Cr3SiO8 (#47) / GGA-PBE / cell volume per atom: 9.3 Å³/atom
SnO2 (#137) / HSE06@PBE / calculated Eg^dir: 2.593 eV [expt.: SnO2 (rutile, P42/mnm): band gap 3.7 eV]
W4S7Se (P3m1), +2.4% biaxial strain in the (0001) plane, other dimensions held / GGA-PBE / calculated band-gap energy: 0.42 eV
β-FeB (Pnma), no spin / GGA-PBEsol / lattice constant a: 5.149 Å / unit-cell parameter b: 3.092 Å / unit-cell edge length c: 3.872 Å / density ρ: 7.184 g/cc / mean nearest-neighbor separation: 1.961 Å [expt.: FeB (Pnma): a = 5.505 Å (powder XRD, on the paper's own axes), density 6.75 g/cm³]
YC2 (#191), on the lattice of YB2 / LDA+SOC / density of states within about 0.2 eV of the Fermi energy: 0.458 states/eV per atom / ⟨vF⟩: 6.449 10⁵ m/s
KLaHf2O6 (#38) / GGA-PBE / directionally averaged hole effective mass (harmonic mean): 1.401 m0
TaNbN2 (P-6m2) / PET-OMat-S (machine-learned potential) (remark: without LO-TO splitting) / highest optical phonon frequency at Γ: 623 cm⁻¹
ordered Ge1.5Si1.5N4 (#9), at 5 GPa / r²SCAN (remark: doubtful) / directionally averaged hole effective mass (harmonic mean): 1.367 m0
YMn6Co6 (#12) / GGA-PBE / cell volume per atom: 12.6 Å³/atom
HfV4N5 (#71) / MACE-MPA-0 (machine-learned potential) / lowest optical phonon frequency at Γ (imaginary shown as negative): -98.23 cm⁻¹
WPtS2Se2 (#10) / PET-OMAD-S (machine-learned potential) (remark: doubtful: it includes the strain energy of another functional's geometry) / formation energy from the elements: -0.27 eV per atom
CuPt-ordered GaAs0.5Sb0.5 (#160), at 3 GPa / PET-OMat-S (machine-learned potential) / cell volume per atom: 25.5 Å³/atom
ordered Ge0.75Sn0.25Se0.875Te0.125 (#6), +3% biaxial strain in the (001) plane, other dimensions held / r²SCAN / ΔE vs. the undeformed cell: 6.424 meV/atom / mean in-plane stress (negative in compression): 1.508 GPa
B2 HfCo (#221) / SCAN / density of states within about 0.2 eV of the Fermi energy: 0.376 states/eV per atom / ⟨vF⟩: 6.143 10⁵ m/s / spin polarisation in the vicinity of the Fermi level: 51.54 % / maximum spin magnetic moment on a single atom: 1.428 μB
CdCo3O4 (#8) / PET-OMat-S (machine-learned potential) (remark: not the ground state) / cell volume per atom: 13.4 Å³/atom
Hf3PtS8 (#10) / PBE+D3(BJ) (remark: doubtful) / mean clamped-ion dielectric constant: 10.08 / orientationally averaged refractive index in the long-wavelength limit: 3.175